Simulation summary

## Cs₂AgBiCl₆ double perovskite, biaxially strained by -1.5% in the (001) plane
HSE06 results
V/N: 31.8 Å³ per atom
measured: unstrained Cs2AgBiCl6 (Fm-3m): volume 31.43 Å³/atom (293 K, diffraction)

## CaCd3Se2Te2 in P3m1
WC results
V/N: 32.7 Å³ per atom

## YIr₂Si₂ in P4/nmm, #129, -2.4% [001] uniaxial strain
PET-OMat-S (machine-learned potential) results
V/N: 16.7 Å³ per atom
measured: unstrained YIr2Si2 (P4/nmm): volume 16.12 Å³/atom (293 K, diffraction)

## Ba₂BiTaO₆ in R3̄, #148, pressurized to 6 GPa
r2SCAN results
V/N: 15.2 Å³ per atom

## Si4CSn2Ge in P1, Cm order with 67% unlike pairs
PET-OMAD-S (machine-learned potential) results
V/N: 20.4 Å³ per atom

## Y₄Ir₃Au in P4/mmm, #123, pressurized to 3 GPa
PET-OMat-S (machine-learned potential) results
V/N: 20.4 Å³ per atom

## Al₅NPAs₃ in R3m, #160, pressurized to 1.5 GPa
PET-MAD-S 1.6 (machine-learned potential) results
V/N: 19.4 Å³ per atom

## Co6NiPd in Pm, Pm order with 67% unlike pairs
r2SCAN results
V/N: 11.3 Å³ per atom

## GaAlN₂ in Cm, #8, biaxially strained by -1.6% in the (001) plane
PBEsol results
V/N: 10.7 Å³ per atom

## Mn₃Cu₂Zn₃ in Immm, #71
PBEsol results
V/N: 12.5 Å³ per atom

## Zr3S in P6322
PBEsol results
V/N: 21.1 Å³ per atom

## NaFe2Sb2 in I4/mmm, +0.8% uniaxial strain along [100]
PET-OMat-S (machine-learned potential) results
V/N: 21.2 Å³ per atom

## Mn₄CoGe in Cmmm, #65
MACE-MPA-0 (machine-learned potential) results
V/N: 11.2 Å³ per atom

## Nb₅Ir in Cmmm, #65, pressurized to 8 GPa
MS-B86bl results
V/N: 16.4 Å³ per atom

## Ir₂Co₇Ni in P3m1, #156, pressurized to 20 GPa
PBEsol results
V/N: 10.6 Å³ per atom

## Fe₂Pt₂MnNi₂ in C2/m, #12
PET-OMat-S (machine-learned potential) results
V/N: 12.0 Å³ per atom

## SrCaPt₆In₄ in P6/mmm, #191
r2SCAN results
V/N: 20.6 Å³ per atom

## V₂Ir₃Zn in P4/mmm, #123
r2SCAN results
V/N: 13.7 Å³ per atom

## SnSe₂ in Pbca, #61
LDA results
V/N: 27.1 Å³ per atom
measured: SnSe2 (P-3m1): volume 25.74 Å³/atom (diffraction)

## Sr₂SnI₆ in R3̄m, #166, pressurized to 3 GPa
PET-OMAD-S+D3(BJ) (machine-learned potential) results
V/N: 34.7 Å³ per atom

## Zr5Al2C3 in R-3m
PBEsol results
V/N: 16.2 Å³ per atom

## Mn4FeRu3Ni4Ga4 in P-43m, +0.75% uniaxial strain along [111]
CHGNet 0.3.0 (machine-learned potential) results
V/N: 12.7 Å³ per atom

## Mg3Cd2ZnTe6 in P-4m2, +1.5% uniaxial strain along [001]
PBEsol results
V/N: 32.6 Å³ per atom

## PbTi₂SnO₆ in Fm3̄m, #225, pressurized to 4 GPa
PBEsol results
V/N: 11.7 Å³ per atom

## F in I4/mmm, #139
vdW-DF3-opt1 results
V/N: 10.5 Å³ per atom

## C6H11NSe5 in P1
rVV10 results
V/N: 12.7 Å³ per atom

## SnHg₃STe₃ in P3m1, #156
SevenNet-l3i5 (machine-learned potential) results
V/N: 36.0 Å³ per atom

## TiRuSi in Pnma, -1% uniaxial strain along [010]
HSE06 results
V/N: 14.2 Å³ per atom
measured: unstrained TiRuSi (Ima2): volume 14.16 Å³/atom (diffraction)

## D019 Fe3Ge in P63/mmc, -1.2% biaxial strain in the (0001) plane
PBEsol results
V/N: 11.3 Å³ per atom
measured: unstrained Fe3Ge (P63/mmc): volume 12.21 Å³/atom (diffraction)

## In4Al2P5As in P3m1
HSE06 results
V/N: 24.3 Å³ per atom

## Nb₆Fe₇ in R3̄m, #166, pressurized to 2 GPa
MEAM (force field) results
V/N: 14.3 Å³ per atom

## Cu2CdGeSe2Te2 in Fmm2, -1.6% uniaxial strain along [100]
PET-OMat-S (machine-learned potential) results
V/N: 26.5 Å³ per atom